| formula | symmetry | expt. | functional | K0 [GPa] |
|---|---|---|---|---|
| ZrNbN2 | P4/mmm, No. 123 | - | MACE-MPA-0 (machine-learned potential) | 292 |
| Zr4Nb3N7 | C2/m | - | PET-MAD-S 1.6 (machine-learned potential) | 228 |
| Ba3Sc2O6 | I4/mmm | - | GGA-PBEsol | 103 |
| beta′-MgAg | - | bulk modulus = 65.5 GPa (beta', single crystal, 300 K, from single-crystal elastic constants) | PET-MAD-S 1.6 (machine-learned potential) | 65 |
| Ge3C | P-4m2, No. 115 | - | DFT-LDA | 101 |
| TaP | P-6m2 | TaP (I41md): bulk modulus = 225 GPa (synchrotron XRD in a diamond anvil cell) | GGA-PBEsol | 216 |
| ScHf2Zr | Pmm2 | - | PET-OMat-S (machine-learned potential) | 88 |
| Cd5MnSe2Te4 | Cm | - | MACE-MPA-0 (machine-learned potential) | 37 |